Simulation summary

Experimentally, unstrained BP (zinc blende, F-43m) has a highest zone-centre phonon of 794 cm⁻¹ (300 K, Raman scattering). According to PET-OMAD-S (machine-learned potential), wurtzite BP [P63mc] (+1.5% biaxial strain in the (11-20) plane) (remark: without LO-TO splitting) has a highest zone-center phonon frequency of 777 cm⁻¹. According to r2SCAN+D3(BJ), Te4TiZr [P2/m, No. 10] (+5.4% [010]/[100] shear strain) (remark: without LO-TO splitting) has a highest zone-center phonon frequency of 250 cm⁻¹. According to PBEsol, SrLaO4 [Cm] (+2.25% biaxial strain in the (100) plane, other dimensions held) (remark: without LO-TO splitting) has a highest zone-center phonon frequency of 1032 cm⁻¹. According to r²SCAN, AlAs2Ga3P2 [Fmm2, No. 42] (+3.6% [010]/[001] shear strain) (remark: without LO-TO splitting) has a highest zone-center phonon frequency of 423 cm⁻¹. At the r²SCAN level, LaCuIn [P63/mmc] (remark: doubtful: it relaxed to a cell whose proportions differ from the given one's by over 8%; without LO-TO splitting) shows a highest zone-center phonon frequency of 164 cm⁻¹. At the PBEsol level, CoNiCuSn2 [P3m1] (remark: without LO-TO splitting) shows a highest zone-center phonon frequency of 272 cm⁻¹. At the r²SCAN level, Be2S3SeZn2 [C2, No. 5] (remark: without LO-TO splitting) shows a highest zone-center phonon frequency of 548 cm⁻¹. According to HSE06, Pt3Al [Pm-3m] (-1.6% biaxial strain in the (110) plane) (remark: without LO-TO splitting) has a highest zone-center phonon frequency of 233 cm⁻¹. At the PBEsol level, AsBaGeRh2 [I4mm, No. 107] ((001) in-plane biaxial strain of +1.5%) (remark: without LO-TO splitting) shows a highest zone-center phonon frequency of 253 cm⁻¹. According to HSE06, Al5Hf [Cmmm, No. 65] (+1% uniaxial deformation along [001]) (remark: without LO-TO splitting) has a highest zone-center phonon frequency of 321 cm⁻¹. At the LDA level, AsGa3InPSb2 [Pmm2, No. 25] (-3% uniaxial deformation along [001], cell otherwise fixed) (remark: without LO-TO splitting) shows a highest zone-center phonon frequency of 331 cm⁻¹. At the HSE06 level, NbW3 [P42/mmc, No. 131] (remark: without LO-TO splitting) shows a highest zone-center phonon frequency of 295 cm⁻¹. According to r²SCAN, Al2NbPt [P4/mmm, No. 123] (+1.5% uniaxial deformation along [001]) (remark: without LO-TO splitting) has a highest zone-center phonon frequency of 341 cm⁻¹. According to HSE06, CsPbBr3 [R-3c] (-3% biaxial strain in the (0001) plane) (remark: without LO-TO splitting) has a highest zone-center phonon frequency of 161 cm⁻¹. According to r²SCAN, GeMo [P213, No. 198] (remark: without LO-TO splitting) has a highest zone-center phonon frequency of 303 cm⁻¹. According to SevenNet-0 (machine-learned potential), C4HfMoSi2 [P3m1, No. 156] (remark: without LO-TO splitting) has a highest zone-center phonon frequency of 786 cm⁻¹. At the HSE06 level, Ni2Sc2Si [Immm, No. 71] (remark: without LO-TO splitting) shows a highest zone-center phonon frequency of 370 cm⁻¹. According to CHGNet 0.3.0 (machine-learned potential), Cu2In [Cmcm, No. 63] (biaxially strained by +1.5% in the (001) plane, cell otherwise fixed) (remark: without LO-TO splitting) has a highest zone-center phonon frequency of 196 cm⁻¹. According to r²SCAN, ScTaO4 [C2/m] (remark: without LO-TO splitting) has a highest zone-center phonon frequency of 875 cm⁻¹. According to r²SCAN, Al5InSb6 [P3m1, No. 156] (at the lattice parameters of InGa5Sb6) (remark: without LO-TO splitting) has a highest zone-center phonon frequency of 334 cm⁻¹. At the HSE06+D3 level, aluminum trichloride [R-3, No. 148] (under 3 GPa) (remark: without LO-TO splitting) shows a highest zone-center phonon frequency of 464 cm⁻¹. At the PET-MAD-S 1.6 (machine-learned potential) level, GaAl2SbP2 [Cm] (remark: without LO-TO splitting) shows a highest zone-center phonon frequency of 428 cm⁻¹. According to r²SCAN, BiRuV [F-43m, No. 216] (remark: without LO-TO splitting) has a highest zone-center phonon frequency of 210 cm⁻¹. Experimentally, Ba2ZnWO6 (Fm-3m) has a highest zone-centre phonon of 822 cm⁻¹ (powder, Raman). At the BEEF-vdW level, double perovskite barium zinc tungstate (remark: without LO-TO splitting) shows a highest zone-center phonon frequency of 773 cm⁻¹. At the MEAM (force field) level, L12 FePt3 [Pm-3m, No. 221] (+1.5% uniaxial deformation along [110]) (remark: not the ground state; without LO-TO splitting) shows a highest zone-center phonon frequency of 214 cm⁻¹. At the PBEsol level, WNi6In [P4/mmm] (remark: without LO-TO splitting) shows a highest zone-center phonon frequency of 270 cm⁻¹. According to PBEsol, CdZn3S3Se [R3m] (remark: without LO-TO splitting) has a highest zone-center phonon frequency of 335 cm⁻¹. According to MACE-MPA-0 (machine-learned potential), PdV5 [Cmmm, No. 65] (remark: without LO-TO splitting) has a highest zone-center phonon frequency of 249 cm⁻¹. According to PBEsol0, BaCa2OSb2Sr [I4mm, No. 107] ((001) in-plane biaxial strain of -1.2%) (remark: without LO-TO splitting) has a highest zone-center phonon frequency of 310 cm⁻¹. When ZnGeP2 (I-42d) is measured, the highest zone-centre phonon is 399 cm⁻¹ (optical phonon spectroscopy). At the HSE06 level, chalcopyrite ZGP [I-42d, No. 122] (remark: without LO-TO splitting) shows a highest zone-center phonon frequency of 402 cm⁻¹. According to r²SCAN, Cd3MgS4 [Pmm2, No. 25] (remark: without LO-TO splitting) has a highest zone-center phonon frequency of 341 cm⁻¹. At the PBEsol+D3(BJ) level, BCCs [P-6m2, No. 187] (remark: without LO-TO splitting) shows a highest zone-center phonon frequency of 752 cm⁻¹.